First-principles data

Task: estimate the r2SCAN+D3(BJ) result for a nanosheet of TiSTe [R-3m] (3 layers).
Answer: average DOS within approximately ±0.2 eV of the Fermi level 0.397 states/eV per atom

Q: What does DFT-HSE06 give for Sr<sub>Gd</sub> in zircon GdVO<sub>4</sub> (1 in 6)?
A: The theoretical largest gap near E<sub>F</sub> is 4.066 eV, the theoretical energy separation between the highest filled and lowest empty states is 0.000 eV, the net μ<sub>spin</sub> per cell is 34 μ_B and the maximum local spin moment is 6.846 μ_B.

Q: What does r2SCAN+D3(BJ) give for ordered TaSe<sub>0.25</sub>S<sub>1.75</sub> [Pm]?
A: The mean atomic volume is 19.6 Å³/atom.

Task: estimate the BLYP result for Rh8Cu [I4/mmm] (remark: doubtful: it includes the strain energy of another functional's geometry).
Answer: ΔH<sub>f</sub> 0.12 eV/atom

Task: estimate the DFT-HSE06 result for the (010) surface of Ni2Si [Pmmn] (5.6 Å film).
Answer: workfunction 4.91 eV
As measured, Ni2Si (Pnma) has a work function of 4.94 eV.

Task: estimate the DFT (LDA) result for HfMoNb [P4/nmm].
Answer: theoretical bandgap 0.00 eV

Task: estimate the DFT-HSE06 result for B5N3PAs [Imm2].
Answer: theoretical largest gap near E<sub>F</sub> 1.293 eV and theoretical energy separation between the highest filled and lowest empty states 1.293 eV

Task: estimate the DFT-r2SCAN result for ordered Mg<sub>0.5</sub>Hg<sub>0.5</sub>Te<sub>0.25</sub>Se<sub>0.75</sub> [Pm].
Answer: mean atomic volume 29.5 Å³/atom

Q: What does TM give for Cl<sub>S</sub> (site 1 of 3) in PdNb<sub>2</sub>S<sub>6</sub> [C2/m] (16.7% Cl)?
A: The average DOS within approximately ±0.4 eV of the Fermi level is 0.330 states/eV per atom.

Task: estimate the DFT-PBEsol result for Al<sub>Ga</sub> (site 2 of 6) in Ga<sub>3</sub>P<sub>2</sub>As [P3m1] (1 in 24).
Answer: substitution energy -0.32 eV

Task: estimate the SCAN result for Ba2ZnNSb [P21/m] (remark: doubtful: it includes the strain energy of another functional's geometry).
Answer: ΔH<sub>f</sub> -0.88 eV/atom

Task: estimate the DFT-HSE06 result for a neutral Sr vacancy (5-fold site) in SrSnO3 [C2221] (40-atom cell) (remark: doubtful).
Answer: theoretical largest gap near E<sub>F</sub> 2.297 eV
In experiments on undoped SrSnO3 (Pnma), the band gap is 3.93 eV.

Q: What does DFT-HSE06 give for the GaNbO<sub>4</sub> (1 1 0) surface [I4<sub>1</sub>md] (4.6 Å film)?
A: The mean NN distance is 1.842 angstrom, the z<sub>max</sub> − z<sub>min</sub> of the slab's atomic positions is 4.271 angstrom and the closest atom–atom distance is 1.817 angstrom.

Q: What does DFT-PBEsol give for Si<sub>P</sub> (site 2 of 2) in Cu<sub>3</sub>P<sub>2</sub>O<sub>8</sub> [R3] (1 in 4) (remark: not the ground state)?
A: The substitution energy is 0.65 eV.

Task: estimate the r2SCAN+D3(BJ)-ATM+SOC result for neutral V<sub>Ti</sub> in Ti<sub>6</sub>PdSn [Pm-3] (32-atom cell, from the pure elements) (remark: doubtful: it includes the strain energy of another functional's geometry).
Answer: E<sub>f</sub> 2.53 eV

Task: estimate the r2SCAN+rVV10 result for the PtNi<sub>5</sub>Al<sub>6</sub> (0 1 0) surface [Cmmm] (6.2 Å film).
Answer: γ<sub>surf</sub> 1.98 J/m^2

Task: estimate the HSEsol result for CaFeNiAs<sub>2</sub> [I-4m2] (remark: not the ground state).
Answer: total magnetic moment per atom 0.59 μB per atom
When CaFeNiAs2 (alloy, I4/mmm) is measured, the saturation moment per atom is 0.04 μB (1.8 K, SQUID magnetization isotherm).

Task: estimate the DFT-r2SCAN result for neutral Rh<sub>Cu</sub> in Rh<sub>3</sub>Cu [P-6m2] (36-atom cell, Cu-rich).
Answer: E<sub>f</sub> -0.06 eV

Q: What does DFT-PBEsol give for the CaMg<sub>2</sub>Rh (0 1 0) surface [Pnma] (3.9 Å film)?
A: The workfunction is 3.20 eV.

Q: What does DFT-PBEsol give for the NaIn<sub>2</sub>I<sub>3</sub> (0 0 1) surface [Immm] (21.5 Å film)?
A: The electron affinity χ is 3.42 eV.

Task: estimate the DFT-PBEsol result for the Pt<sub>5</sub>Al (1 0 0) surface [C2/m] (22.9 Å film).
Answer: γ<sub>surf</sub> 1.90 J/m^2

Q: What does SCAN+rVV10 give for Na<sub>Sr</sub> in SrY<sub>2</sub>O<sub>4</sub> [Cmcm] (1 in 4)?
A: The net μ<sub>spin</sub> per cell is 0.999 μ_B and the maximum local spin moment is 0.115 μ_B.

Q: What does PBEsol+DMFT give for Cu<sub>Mn</sub> (site 3 of 4) in Zr<sub>3</sub>TaMn<sub>8</sub> [Cm] (1 in 24)?
A: The largest lasting magnetic moment of any d shell in the paramagnetic regime is 0.905 μ_B and the largest instantaneous d-shell magnetic moment is 2.211 μ_B.

Q: What does DFT-HSE06 give for BaBePH [P3m1]?
A: The theoretical minimum direct energy gap is 2.797 eV.

Task: estimate the DFT-PBEsol result for Zn<sub>In</sub> (site 2 of 4) in ordered BaIn<sub>2.5</sub>Ga<sub>1.5</sub> [C222] (1 in 15).
Answer: average DOS within approximately ±0.4 eV of the Fermi level 0.294 states/eV per atom

Task: estimate the DFT-PBEsol result for neutral Ga<sub>Ge</sub> in Pt<sub>6</sub>GaGe [I-42m] (32-atom cell).
Answer: average DOS within approximately ±0.4 eV of the Fermi level 0.482 states/eV per atom

Q: What does DFT-r2SCAN give for the TiAuCuIn (1 1 0) surface [F-43m] (6.8 Å film)?
A: The mean NN distance is 2.713 angstrom, the z<sub>max</sub> − z<sub>min</sub> of the slab's atomic positions is 5.149 angstrom and the closest atom–atom distance is 2.640 angstrom.

Task: estimate the PET-OMat-S (machine-learned potential) result for CsFe<sub>2</sub>SbP [Cmcm].
Answer: ΔH<sub>f</sub> -0.22 eV/atom

Task: estimate the DFT-HSE06 result for the CaZnAs (0 1 0) surface [C2/m] (8.4 Å film).
Answer: electron affinity χ 2.53 eV

Task: estimate the DFT-PBEsol result for a slab model of the (010) surface of CuInS<sub>2</sub> (about 8 Å thick (on the ordered crystal's own axes)).
Answer: valence band maximum below the vacuum level 5.19 eV

Task: estimate the DFT-PBEsol result for UPtGa [P-62m].
Answer: ΔH<sub>f</sub> -0.54 eV/atom

Q: What does DFT-r2SCAN give for ordered CaNi<sub>2</sub>P<sub>0.5</sub>As<sub>1.5</sub> [P-4m2]?
A: The average DOS within approximately ±0.4 eV of the Fermi level is 0.571 states/eV per atom.